Computed values

Crystal & Space group & System & Functional & Remark & Result & expt. \\
\hline
Hg2Cd2STe3 & #156 & neutral Hg vacancy (next to 3 S and 1 Te), 32-atom supercell & hybrid DFT (HSE06) & - & calculated max. energy gap near E_F 1.023 eV; calculated energy gap between occupied and unoccupied states 0.000 eV & - \\
δ-AlLiO2 & - & Cd-on-Al substitution, 1 out of 10 & hybrid DFT (HSE06) & - & calculated max. energy gap near E_F 5.798 eV; calculated energy gap between occupied and unoccupied states 1.102 eV; net magnetic moment of the simulation cell (spin only) 1 μB; largest single-site spin moment (m_max) 0.252 μB & - \\
HgZn3S4 & P-43m & Br substituting for S, 1 in 16 & hybrid DFT (HSE06) & - & calculated max. energy gap near E_F 2.219 eV; calculated energy gap between occupied and unoccupied states 0.000 eV & - \\
GeS2 & #137 & - & PBEsol+D3(BJ) & - & calculated max. energy gap near E_F 1.030 eV; calculated energy gap between occupied and unoccupied states 1.030 eV & GeS2 (phase not stated): band gap = 3.4 eV \\
TaSe2 & - & S-on-Se substitution in a sheet, 1 out of 24 & HISS & - & calculated max. energy gap near E_F 0.297 eV; calculated energy gap between occupied and unoccupied states 0.000 eV & - \\
WCaO4 & #13 & Mg-on-Ca substitution, 1 out of 4 & DD-RSH-CAM & - & calculated max. energy gap near E_F 6.506 eV; calculated energy gap between occupied and unoccupied states 6.506 eV & - \\
SrO2 & Cmcm & In substituting for Sr, 1 in 12 & hybrid DFT (HSE06) & - & calculated max. energy gap near E_F 1.448 eV; calculated energy gap between occupied and unoccupied states 1.448 eV; net magnetic moment of the simulation cell (spin only) 1 μB; largest single-site spin moment (m_max) 0.323 μB & - \\
GaFeCaO4 & #63 & - & hybrid DFT (HSE06) & - & calculated max. energy gap near E_F 4.155 eV; calculated energy gap between occupied and unoccupied states 4.155 eV; largest single-site spin moment (m_max) 3.963 μB & - \\
ScI3 & - & Lu substituting for Sc in a sheet, 1 in 8 & hybrid DFT (HSE06) & - & calculated max. energy gap near E_F 3.388 eV; calculated energy gap between occupied and unoccupied states 3.388 eV & - \\
Zn3Hg3SeTe5 & #6 & Cu-on-Hg substitution (site 3 of 3), 1 out of 6 & DFT (r2SCAN) & - & calculated max. energy gap near E_F 0.299 eV; calculated energy gap between occupied and unoccupied states 0.000 eV & - \\
MgCa4S5 & #71 & neutral Ca self-interstitial, 30-atom supercell & optB88-vdW & - & calculated max. energy gap near E_F 2.572 eV; calculated energy gap between occupied and unoccupied states 0.000 eV & - \\
Sb2AsS2 & C2/m & - & HISS & - & calculated max. energy gap near E_F 0.858 eV; calculated energy gap between occupied and unoccupied states 0.858 eV & - \\
GdWO4Cl & C2/m & Se substituting for Cl, 1 in 4 & hybrid DFT (HSE06) & doubtful & calculated max. energy gap near E_F 1.710 eV & - \\
spinel Ga2ZnO4 & #227 & Re-on-Ga substitution, with 25% rhenium & WC & doubtful: the moment doesn't fit the electron count, so bands are partly filled on this k-mesh & calculated max. energy gap near E_F 2.065 eV; calculated energy gap between occupied and unoccupied states 0.000 eV & - \\
PbCdNa2O4 & #10 & Bi-on-Pb substitution, 1 out of 4 & HISS & doubtful & calculated max. energy gap near E_F 1.284 eV & - \\
AlGaSc3N5 & #160 & C-on-N substitution (site 4 of 5), 1 out of 20 & hybrid DFT (HSE06) & - & calculated max. energy gap near E_F 1.498 eV; calculated energy gap between occupied and unoccupied states 0.000 eV & - \\
kyanite (Al2SiO5) & P-1 & Bi substituting for Si (site 1 of 2), 1 in 4 & hybrid DFT (HSE06) & - & calculated max. energy gap near E_F 3.371 eV; calculated energy gap between occupied and unoccupied states 1.341 eV; net magnetic moment of the simulation cell (spin only) 1 μB; largest single-site spin moment (m_max) 0.254 μB & undoped Al2SiO5 (kyanite, P-1): band gap = 9.4 eV (300 K, normal-incidence specular reflectance) \\
Zn2Mg2CsAs3 & #47 & Li-on-Zn substitution, 1 out of 8 & TASK & - & calculated max. energy gap near E_F 2.018 eV; calculated energy gap between occupied and unoccupied states 0.000 eV & - \\
PtSn2HfS8 & #156 & - & optPBE-vdW & - & calculated max. energy gap near E_F 0.844 eV; calculated energy gap between occupied and unoccupied states 0.844 eV & - \\
AgCrO3F & C2/m & - & HSE06+D3(BJ) & - & calculated max. energy gap near E_F 3.208 eV; calculated energy gap between occupied and unoccupied states 3.208 eV & - \\
Ge8SSe3Te4 & #6 & neutral Te vacancy (site 1 of 4), 32-atom supercell & hybrid DFT (HSE06) & - & calculated max. energy gap near E_F 0.670 eV; calculated energy gap between occupied and unoccupied states 0.670 eV & - \\
Li2Ag2TiS4 & I-42m & V substituting for Ti, 1 in 4 & hybrid DFT (HSE06) & - & calculated max. energy gap near E_F 1.847 eV; calculated energy gap between occupied and unoccupied states 1.847 eV; net magnetic moment of the simulation cell (spin only) 1 μB; largest single-site spin moment (m_max) 0.990 μB & - \\
Ba2BiTaO6 & R-3 & As substituting for Ta, 1 in 4 & DFT (r2SCAN) & - & calculated max. energy gap near E_F 1.027 eV; calculated energy gap between occupied and unoccupied states 1.027 eV & Ba2BiTaO6 (R-3): band gap = 3.2 eV (film, 40 nm, optical absorption) \\
ZnFrAs & #194 & neutral Li interstitial, 24-atom supercell & hybrid DFT (HSE06) & - & calculated max. energy gap near E_F 0.206 eV; calculated energy gap between occupied and unoccupied states 0.000 eV & - \\
ScCsS2 & #194 & In-on-Sc substitution, 1 out of 8 & DFT (PBEsol) & - & calculated max. energy gap near E_F 1.284 eV; calculated energy gap between occupied and unoccupied states 1.284 eV & - \\
Mo3Mg2O8 & #186 & - & hybrid DFT (HSE06) & - & calculated max. energy gap near E_F 1.901 eV; calculated energy gap between occupied and unoccupied states 1.901 eV & - \\
ZnCs2Po2 & #15 & Rb-on-Cs substitution, 1 out of 12 & r2SCANh & - & calculated max. energy gap near E_F 2.258 eV; calculated energy gap between occupied and unoccupied states 2.258 eV & - \\
Al2Ga2AsSb3 & #1 & - & mBJ & - & calculated max. energy gap near E_F 1.029 eV; calculated energy gap between occupied and unoccupied states 1.029 eV & - \\
Zn2HgCd3Te6 & #6 & - & r2SCAN+rVV10 & - & calculated max. energy gap near E_F 0.811 eV; calculated energy gap between occupied and unoccupied states 0.811 eV & - \\
TiInAg3Se4 & #215 & - & hybrid DFT (HSE06) & - & calculated max. energy gap near E_F 2.169 eV; calculated energy gap between occupied and unoccupied states 2.169 eV & - \\
Zn3Hg3Cd2S8 & #81 & Bi-on-Zn substitution (site 1 of 2), 1 out of 6 & DFT (PBEsol) & - & calculated max. energy gap near E_F 0.703 eV; calculated energy gap between occupied and unoccupied states 0.000 eV & - \\
In2Zn2O5 & #160 & N-on-O substitution (site 5 of 5), 1 out of 20 & AM05 & - & calculated max. energy gap near E_F 0.300 eV; calculated energy gap between occupied and unoccupied states 0.000 eV & In2Zn2O5 (phase not stated): band gap = 2.9 eV (3.6e+20 carriers per cm³) \\